Calculated properties

LDA predicts that SbBN2 (Pmmn) has a DOS within ~0.2 eV of E$_F$ of 0.279 states/eV per atom.
PET-OMat-S (machine-learned potential) gives Ti$_2$V$_2$CN (I$\bar{4}$m2, #119) an average volume per atom of 12.2 A^3/atom.
GGA-PBEsol predicts that ordered Hg$_{0.2}$Zn$_{0.8}$Te (I$\bar{4}$m2, #119) has an a-axis length of 4.335 angstrom, a lattice parameter c of 30.85 angstrom, a ρ of 6.301 g/cm³ and an average distance from each atom to its closest neighbor of 2.644 angstrom.
GGA-PBE gives fcc palladium an average volume per atom of 15.3 A^3/atom. In the lab, Pd (Fm-3m) shows a volume of 14.71 Å³/atom (diffraction).
GGA-PBEsol gives beta-silicon carbide an incompressibility of 222 GPa. In the lab, it shows a bulk modulus of 224 GPa (β (cubic)).
HSE06@PBE predicts that Al2PAs (R3m) (+1% biaxial strain in the (0001) plane, other dimensions held) has a calculated band gap of 2.12 eV.
GGA-PBE gives Rb$_2$TaCl$_6$ (Fm$\bar{3}$m, #225) a ν$_{VRH}$ of 0.284, a longitudinal wave velocity of the polycrystalline aggregate of 2.217 km s⁻¹, a shear sound speed (polycrystalline) of 1.218 km s⁻¹ and a θ$_D$^el of 129.4 K.
GGA-PBEsol predicts that VBO$_3$ (vanadium borate) (R$\bar{3}$c, #167) (on the lattice of CrBO3) has a total magnetic moment per atom of 0.40 μB per atom. Experiment gives unstrained VBO3 (R-3c) a saturation moment per atom of 0.362 μB (single crystal, static magnetisation).
GGA-PBE predicts that ZrTiFe2H2 (Amm2) has a heat of formation of -0.20 eV atom⁻¹.
GGA-PBE gives a sheet of BiSbSeTe2 (+0.8% uniaxial strain in its plane, at right angles to a shortest lattice vector) (remark: doubtful: the k-points may have missed a band edge, or a crossing of bands) a harmonic average of the effective mass of holes over crystal directions of 1.042 mₑ.
GGA-PBE gives V$_2$FeAu (P4/mmm, #123) a total magnetic moment per atom of 0.14 μB per atom.
SevenNet-0 (machine-learned potential) gives AlInO$_3$ (R$\bar{3}$c, #167) a lowest ω$_{opt}$(Γ) (< 0 if imaginary) of -138.9 1/cm.
r²SCAN gives LaB$_4$ (lanthanum tetraboride) (P4/mbm, #127) a heat of formation of -0.63 eV atom⁻¹.
PBE+D3(BJ) predicts that V$_2$Mo$_2$O$_{11}$ (R$\bar{3}$m, #166) (-0.5% uniaxial strain along [0001]) has a calculated band gap of 0.74 eV.
PET-OMat-S (machine-learned potential) gives TiTaCo$_6$ (P4/mmm, #123) (+1.12% shear strain between [110] and [001]) a strain energy E$_s$ of 0.742 meV/atom and a shear stress τ of 1.792 GPa.
GGA-PBEsol predicts that zinc-blende Si$_{0.5}$Ge$_{0.5}$ has a harmonic average of the effective mass of holes over crystal directions of 0.147 mₑ.
GFN1-xTB (tight binding) predicts that Bi$_3$Se$_4$ (R$\bar{3}$m, #166) (-0.8% uniaxial strain along [11-20]) has a strain energy E$_s$ of -1.362 meV/atom and an axial stress under uniaxial loading (tensile positive) of 1.190 GPa.
PBE+D3(BJ) gives SnPbO$_2$ (P4mm, #99) (-3% biaxial strain in the (001) plane) an a-axis length of 3.801 angstrom, a lattice parameter c of 5.018 angstrom, a ρ of 8.196 g/cm³, an average distance from each atom to its closest neighbor of 2.226 angstrom, a minimum distance from Sn to its nearest neighbors of 2.188 angstrom and a first-shell Sn bond distance (max.) of 2.188 angstrom.
GGA-PBEsol gives CuAlO$_2$ (cuprous aluminate) (P3m1, #156) an a-axis length of 3.048 angstrom, a lattice parameter c of 5.438 angstrom, a ρ of 4.649 g/cm³ and an average distance from each atom to its closest neighbor of 1.825 angstrom. Experiment gives CuAlO2 (rhombohedral, R-3m) a density of 5.104 g/cm³ (X-ray).
HSE06@PBE predicts that KNbO3 (P4mm) (-0.8% biaxial strain in the (001) plane) has a calculated lowest direct bandgap of 4.438 eV.
GGA-PBEsol gives ordered Mg$_{0.5}$Zn$_{0.5}$O (P3m1, #156) (remark: doubtful: it includes the strain energy of another functional's geometry) a total energy with respect to the Cm structure of 1.02 meV/atom.
GGA-PBE predicts that orthorhombic Sn6Co3Nd (Pmmn) has a heat of formation of -0.23 eV atom⁻¹.
SevenNet-l3i5 (machine-learned potential) predicts that NaEuTl$_2$ (P4/mmm, #123) has an incompressibility of 23 GPa.
CHGNet 0.3.0 (machine-learned potential) gives zinc-blende boron nitride (+3% uniaxial strain along [111]) (remark: without LO-TO splitting) a highest optical phonon frequency at Γ of 787 1/cm. As measured, unstrained BN (zinc blende (cubic), F-43m) has a highest zone-centre phonon of 1056 cm⁻¹ (Raman scattering).